HSE06@PBE predicts that rhombohedral Ta$_2$LiCsO$_6$ (No. 155) (fixed RbLiTa$_2$O$_6$ cell) has a computed direct gap E$_g$,dir of 3.960 eV.
PET-MAD-S 1.6 (machine-learned potential) gives BaSrF4 (P4/mmm) (-1% biaxial strain in the (100) plane) a strain energy per atom of 1.251 meV per atom and a direction-averaged in-plane stress σ$_{ip}$ (positive for tension) of -1.179 GPa.
GGA-PBE predicts that orthorhombic ordered NiSi$_{0.5}$Ge$_{0.5}$ (No. 26) has a density of electronic states g(E) within roughly 0.2 eV on either side of the Fermi level of 0.279 states/eV per atom.
GGA-PBE predicts that rhombohedral CoMn$_3$Ge$_4$ (No. 146) (P = 4 GPa) has a magnetization M of 0.76 μB/atom.
GGA-PBEsol gives tetragonal ordered CdS$_{0.5}$Se$_{0.5}$ (No. 123) (-1% isotropic strain within the (001) plane) a strain energy per atom of 2.348 meV per atom and a direction-averaged in-plane stress σ$_{ip}$ (positive for tension) of -1.597 GPa.
PBE+D3(BJ) predicts that Hg₂AsBr (R3m) has a lowest zone-center optical phonon frequency (negative if imaginary) of 13.98 cm^-1.
MACE-MPA-0 (machine-learned potential) predicts that ordered InGa₀.₅Al₀.₅O₃ (R3) has a Voigt–Reuss–Hill shear modulus of 81.34 GPa, a polycrystalline Young's modulus (Hill) of 210.1 GPa, a C11 of 320.3 GPa, a C12 of 146.1 GPa, a C13 of 92.01 GPa and a C33 of 241.4 GPa.
GGA-PBE gives Cd3S2Se (P-3m1) a lowest zone-center optical phonon frequency (negative if imaginary) of 38.44 cm^-1.
PET-MAD-S 1.6 (machine-learned potential) gives 4H-Ge (-1.5% isotropic strain within the (10-10) plane) a volume per atom of 22.6 Å³/atom. When unstrained Ge (Fd-3m) is measured, the volume is 22.64 Å³/atom (298 K, diffraction).
GGA-PBE predicts that monoclinic Ni$_2$PtIrSi$_4$ (No. 6) (+2.4% isotropic strain within the (100) plane) has a density of electronic states g(E) within roughly 0.2 eV on either side of the Fermi level of 0.337 states/eV per atom.
r²SCAN predicts that a two-dimensional structure of CrCl$_3$ has a maximum site-projected spin moment of 2.913 μ_B.
GGA-PBEsol gives tetragonal Ga$_2$CaSrH$_2$F$_8$ (No. 139) a hole effective mass (harmonic mean over directions) of 7.369 m₀.
PET-OMat-S (machine-learned potential) gives tetragonal Ag$_3$PTe$_4$ (No. 121) a Voigt–Reuss–Hill shear modulus of 11.38 GPa, a polycrystalline Young's modulus (Hill) of 31.20 GPa, a C11 of 50.57 GPa, a C12 of 37.02 GPa, a C13 of 35.92 GPa and a C33 of 45.71 GPa.
GGA-PBE predicts that TiRu (Pm-3m) (on the lattice of TiFe) has an average distance from each atom to its closest neighbor of 2.557 Å and an average distance from the Ru site to its 8 nearest neighbors of 2.557 Å.
GGA-PBEsol predicts that tetragonal V$_2$CN (No. 123) (-0.8% isotropic strain within the (110) plane) has a density of electronic states g(E) within roughly 0.2 eV on either side of the Fermi level of 0.649 states/eV per atom and an avg. Fermi velocity v$_F$ of 4.594 10⁵ m/s.
r²SCAN predicts that orthorhombic Ca$_2$Ge (-1.5% isotropic strain within the (001) plane) has a lattice constant a of 7.543 Å, a b-axis lattice constant of 4.767 Å, a unit cell dimension c of 9.118 Å, a D$_{calc}$ of 3.095 g cm⁻³, an average distance from each atom to its closest neighbor of 3.032 Å and a shortest center-to-vertex distance in the Ge coordination polyhedron of 2.983 Å. As measured, Ca2Ge (Pnma) has a = 7.734, b = 4.834, c = 9.069 Å (diffraction, on the paper's own axes).
GGA-PBEsol gives B1 InN a highest phonon frequency at q = 0 for the cell used in the calculation of 479.0 cm^-1.
GGA-PBE gives monoclinic NbAlO$_4$ (+4.5% isotropic strain within the (100) plane) (remark: doubtful) a hole effective mass (harmonic mean over directions) of 3.778 m₀.
PET-OMAD-S (machine-learned potential) gives trigonal HfTi$_2$CN$_2$ (No. 156) a C44 of 191.3 GPa.
SevenNet-0 (machine-learned potential) predicts that A15 V3Pt (Pm-3n) (+3% biaxial strain in the (110) plane) has a volume per atom of 14.3 Å³/atom. Measurements on unstrained V3Pt (Pm-3n) find a volume of 13.95 Å³/atom (diffraction).
GGA-PBEsol predicts that ε-Bi$_2$O$_3$ (No. 56) has an enthalpy of formation of -1.23 eV per atom. In the lab, Bi2O3 (monoclinic, P21/c) shows a formation enthalpy of -574 kJ/mol (298 K).
GW (G0W0 from PBE) predicts that trigonal ZnSiN$_2$ (No. 156) (+3% isotropic strain within the (11-20) plane) has a computed energy gap of 1.30 eV.
WC gives cubic Li$_2$O (No. 224) a conduction-band effective mass of 0.53 m₀.
PBE+D3(BJ) predicts that trigonal SnTiS$_2$Se$_2$ (No. 156) (-1% isotropic strain within the (0001) plane) has a computed energy gap of 0.00 eV.